DFT results

monoclinic NpSi2 (C2/c), +4.5% (001) biaxial strain by SCAN+rVV10 -> density of states within about 0.4 eV of the Fermi level 1.902 states/eV per atom, largest spin moment on one atom 4.000 μB
trigonal Cd3Be5S4Se4 (P3m1), at a pressure of 4 GPa by hybrid DFT (HSE06) -> electron effective mass 0.34 m_e
monoclinic Y2Mn2Ga2Si (C2/m) by DFT-PBEsol -> lowest optical phonon at the zone centre (negative if imaginary) 70.48 cm⁻¹
tetragonal ordered CuS0.8Te0.2 (I-4) by hybrid DFT (HSE06) (remark: doubtful: it includes the strain energy of another functional's geometry) -> formation energy -0.07 eV/atom
hexagonal Ba2AuCuP2 (P-6m2), at a pressure of 6 GPa by DFT (LDA) -> density of states within about 0.2 eV of the Fermi level 0.164 states/eV per atom
cubic SrMg2La (Fm-3m) by WC -> density of states within about 0.2 eV of the Fermi level 1.079 states/eV per atom, mean Fermi velocity 3.006 10⁵ m/s, shear modulus (Hill average) 17.82 GPa, Young's modulus (Hill average) 44.29 GPa, elastic constant C11 40.14 GPa, elastic constant C12 22.93 GPa
orthorhombic W3ZrS6Te2 (Imm2), -1% uniaxial strain parallel to [001] by rVV10 -> density of states within about 0.4 eV of the Fermi level 0.447 states/eV per atom, energy relative to the unstrained cell 1.031 meV/atom, uniaxial stress, positive in tension -1.496 GPa
tetragonal MnNi6Zn (P4/mmm) by SevenNet-l3i5 (machine-learned potential) -> bulk modulus 139 GPa
3C-Ag, -0.75% (110) biaxial strain by MS-B86bl -> volume 17.1 Å³/atom [measured: unstrained Ag (Fm-3m): volume 17.05 Å³/atom (293 K, diffraction)]
CdTiO3 (Pna21) by DFT (r2SCAN) -> volume 11.1 Å³/atom [measured: volume 11.03 Å³/atom (diffraction)]
rhombohedral Ba2LaRuO6 (R-3), +3% uniaxial strain parallel to [0001] by hybrid DFT (HSE06) -> mean transverse strain -1.035 %
tetragonal Ti5In4Ge (P4/mmm) by DFT (r2SCAN) -> density 6.990 g/cm³, mean distance to the nearest neighbour 2.894 Å, lattice constant a 2.958 Å, lattice constant c 20.94 Å, mean distance from the Ge site to its 12 nearest neighbours 2.817 Å
In7GaSe5S3 (P3m1) by HSE06+D3 -> volume 28.3 Å³/atom
NbAg3 (Fm-3m) by MACE-MPA-0 (machine-learned potential) -> formation energy 0.37 eV/atom
tetragonal Pd8Ag (I4/mmm), +1.2% (001) biaxial strain by DFT (r2SCAN) -> lattice constant a 8.437 Å, lattice constant c 3.868 Å, density 11.57 g/cm³, mean distance to the nearest neighbour 2.766 Å, shortest distance from Pd to its first shell of neighbours 2.760 Å, longest distance from Pd to its first shell of neighbours 2.826 Å
tetragonal CaFeAgSi2 (I-4m2) by OFR2 (remark: not the ground state) -> magnetic moment 0.43 μB/atom
orthorhombic Lu2S3 (Fddd) by hybrid DFT (HSE06) -> theoretical smallest direct gap 2.673 eV, median energy of the optical transitions 7.057 eV
monoclinic PbCd3S4 (Cc) by PET-OMAD-S+D3(BJ) (machine-learned potential) -> transverse speed of sound in a polycrystal 1.585 km/s, elastic Debye temperature 182.7 K
4Hc-TaSe2, -0.5% (0001) biaxial strain by rev-vdW-DF2 -> volume 21.8 Å³/atom [measured: unstrained TaSe2 (P63mc): volume 21.75 Å³/atom (diffraction)]
CdZn3Se2Te2 (R3m) by DFT (r2SCAN) -> formation energy -0.38 eV/atom
monoclinic Pd7Al3 (C2/m), -0.8% (010) biaxial strain by DFT-PBEsol -> volume 14.1 Å³/atom
orthorhombic YAu4In (Cmmm) by PET-OMat-S (machine-learned potential) -> formation energy -0.43 eV/atom
Mg2SnSiN4 (I-4), -1% uniaxial strain along [001] by DFT-PBEsol -> volume 12.2 Å³/atom
tetragonal HfPt8 (I4/mmm) by vdW-DF-cx (remark: doubtful: it includes the strain energy of another functional's geometry) -> formation energy -0.54 eV/atom